Computed values

ZrNb3Ru in No. 160 was studied in PET-OMat-S (machine-learned potential), where its mean atomic volume equals 17.9 A^3/atom. Mg2Co2Pb in No. 127 was studied in GGA-PBEsol, where its mean atomic volume equals 16.9 A^3/atom. Mo2WN in No. 194 was studied in SevenNet-0 (machine-learned potential), where its mean atomic volume equals 13.3 A^3/atom. Within rev-vdW-DF2, Nb3Si5C6Ge2 in No. 156 is found to have a mean atomic volume of 13.4 A^3/atom. Within rVV10, C16H11N3 in No. 2 is found to have a mean atomic volume of 9.5 A^3/atom. Experiment gives it a volume of 9.89 Å³/atom (293 K, diffraction). Within N12, ScNi2Si3 in No. 139 (+1% uniaxial strain along [100]) is found to have a mean atomic volume of 13.6 A^3/atom. Hg3Zn3SSe5 in No. 156 (+2.4% biaxial strain in the (0001) plane) was studied in r2SCAN meta-GGA, where its mean atomic volume equals 26.3 A^3/atom. Cd4La3YPd8 in No. 166 was studied in PET-OMat-S (machine-learned potential), where its mean atomic volume equals 21.9 A^3/atom.